DFT-LDA gives the (100) facet of Zr2PtSi2 (P4/mbm) (9.5 Å thin film) a work function Φ of 3.82 eV.
HSE gives a neutral missing Ga atom (v(Ga)) in Li2TlGaSe4 (I-4) (supercell size: 64 atoms, reference: pure elements) a ΔE_f of 4.41 eV.
r²SCAN+rVV10 gives the (110) surface of W3Cr2 (P4/mmm) (6.4 Å film) (remark: doubtful: it includes the strain energy of another functional's geometry) a surface energy σ of 3.90 J/m^2.
optB88-vdW predicts that TaNb (R-3m) has an electronic density of states near the Fermi level (within about 0.4 eV) of 0.954 states/eV per atom and a mixing energy relative to Nb and Ta in the Fd-3m structure of -15.30 meV atom⁻¹.
PET-OMat-S (machine-learned potential) gives magnesium tetraphosphide (P2_1/c) a V/N of 19.8 Å3/atom. Experiment gives it a volume of 19.46 Å³/atom (diffraction).
r²SCAN gives the (10-10) facet of RhIn2 (P-62m) (12.8 Å thin film) a work function Φ of 4.14 eV.
GGA-PBEsol predicts that the (110) facet of SrZnGa2 (Cmcm) (8.5 Å thin film) has an electronic density of states near the Fermi level (within about 0.2 eV) of 0.371 states/eV per atom.
r²SCAN+rVV10 gives the (100) facet of TaRh (Pmma) (20.4 Å thin film) an electronic density of states near the Fermi level (within about 0.2 eV) of 0.693 states/eV per atom.
HISS gives a Bi-on-Sn substitution (Bi(Sn)) (site 1 of 3) in ordered Sn0.375Ge0.625 (Pmm2) (on 1 of 12 sublattice sites) an electronic density of states near the Fermi level (within about 0.4 eV) of 0.156 states/eV per atom.
optB88-vdW predicts that a Tl-on-Cd substitution (Tl(Cd)) (next to 1 Se and 3 Te) in CdHgSeTe (P2) (on 1 of 6 sublattice sites) has a calculated energy of the lowest unoccupied state relative to the highest occupied state of 0.000 eV.
optB88-vdW gives Hf3ZrSe7Te (P3m1) an electronic density of states near the Fermi level (within about 0.4 eV) of 0.185 states/eV per atom.
r²SCAN gives GaAlSTe2 (Cc) a conduction-band effective mass of 0.47 m₀.
HSE gives Ag3AlGa2S6 (P31m) a V/N of 18.7 Å3/atom.
SevenNet-l3i5 (machine-learned potential) predicts that a neutral H interstitial in WPt12 (Im-3) (26-atom cell, W-rich) has a ΔE_f of 0.74 eV.
r²SCAN gives Rb2SSe2 (Cmc2_1) a conduction-band effective mass of 0.55 m₀.
DFT-LDA gives Li3WO3F3 (R3) (remark: doubtful) a conduction-band effective mass of 5.96 m₀.
BEEF-vdW gives Br substituting for Te (6-fold site) in a sheet of VTe5 (1 in 30) an electronic density of states near the Fermi level (within about 0.4 eV) of 0.403 states/eV per atom, an electron spin polarization in an energy window around E_F of 45.17 %, a total spin moment m_s of the cell of 6.372 μ_B and a max. atomic spin moment m_s of 1.356 μ_B.
HSE gives β-cristobalite SiO2 (I-42d) a calculated largest eigenvalue gap in the neighborhood of the Fermi level of 7.595 eV and a calculated energy of the lowest unoccupied state relative to the highest occupied state of 7.595 eV. In experiments on SiO2 (phase not stated), the band gap is 9.0 eV (300 K).
GGA-PBEsol predicts that Re substituting for Nb in Nb3Te (Pm-3n) (1 in 24) has an electronic density of states near the Fermi level (within about 0.4 eV) of 0.544 states/eV per atom.
r²SCAN-L gives the (10-10) facet of Mg2RuGa (P6_3/mmc) (11.2 Å thin film) an electronic density of states near the Fermi level (within about 0.2 eV) of 0.649 states/eV per atom.
HSE predicts that Fe substituting for Te in α-TeO2 (P41212) (1 in 16) (remark: doubtful: it includes the strain energy of another functional's geometry) has a substitution energy of 0.42 eV.
HISS predicts that a sheet of NbWS3Se (Pm) (2 layers) has an electronic density of states near the Fermi level (within about 0.2 eV) of 0.297 states/eV per atom.
MACE-MPA-0 (machine-learned potential) predicts that a Cd-on-Hg substitution (Cd(Hg)) (site 2 of 3) in ordered Hg0.6Zn0.4Se (Cm) (on 1 of 9 sublattice sites) has a substitution energy of -0.86 eV.
GGA-PBEsol gives the (110) facet of FrInO2 (I-42d) (11.2 Å thin film) a VBM depth below vacuum of 4.52 eV.